Computed values

CaFe2O4 in I-4 / r2SCAN+U / largest atom-resolved magnetic moment: 3.72 μ_B / net magnetization: 0.00 T / energy gain of the FM state over the most stable alternative spin configuration: -284.7 meV per magnetic atom; vs measured: CaFe2O4 (Pnma): ordered moment 4 μB (for Fe, 4.2 K)
NaCl-type UN / DFT (PBE) / largest atom-resolved magnetic moment: 1.06 μ_B / net magnetization: 0.53 T / absolute value of the spin polarization at E_F: 66 % / energy gain of the FM state over the most stable alternative spin configuration: 17 meV per magnetic atom; vs measured: ordered moment 0.75 μB (rocksalt, for U, neutron diffraction)
Cs5Co3O8 in I-4 / r2SCAN+U / enthalpy of formation: -1.31 eV/atom
AgHgCl4 in P21/c / r2SCAN+rVV10 / volume: 25.0 Å3/atom
GdNb2Mo2H5 in I4/mmm / r2SCAN meta-GGA / enthalpy of formation: -0.27 eV/atom
VBr2 in Pnnm / r2SCAN+U / computed VBM–CBM gap: 2.29 eV
Mg4As2Te in R-3m / HSE06 hybrid DFT / computed smallest direct gap: 2.09 eV
GdPd3 in Pm-3m / r2SCAN meta-GGA / enthalpy of formation: -0.85 eV/atom; vs measured: formation enthalpy -319 kJ/mol (powder, direct synthesis calorimetry)
Pd2FeAl in I4/mmm / r2SCAN meta-GGA / ρ: 8.74 g/cm^3 / E_hull (compound itself excluded from the hull): 117 meV/atom / cohesion energy: 4.62 eV/atom / electronic DOS g(E_F): 0.57 per eV per atom
BaHPO4·H2O in P1 / r2SCAN+rVV10 / ρ: 3.73 g/cm^3 / cohesion energy: 4.85 eV/atom
Hg4AsCl4 in C2/m / r2SCAN+rVV10 / enthalpy of formation: -0.62 eV/atom
CrVO4 in Cc / r2SCAN meta-GGA / volume: 9.9 Å3/atom; vs measured: CrVO4 (Cmcm): volume 11.38 Å³/atom (diffraction)
Y3Mg3Co4 in Amm2 / r2SCAN meta-GGA / enthalpy of formation: -0.06 eV/atom
Cr(OH)F2·H2O in P21 / r2SCAN+U+rVV10 / largest atom-resolved magnetic moment: 2.41 μ_B / net magnetization: 0.00 T / energy gain of the FM state over the most stable alternative spin configuration: -20 meV per magnetic atom
Ba2HfMoO6 in I4/mmm / r2SCAN+U / G: 93.6 GPa / Young modulus: 238 GPa
La2SnO2S3 in Cmc21 / r2SCAN meta-GGA / enthalpy of formation: -2.37 eV/atom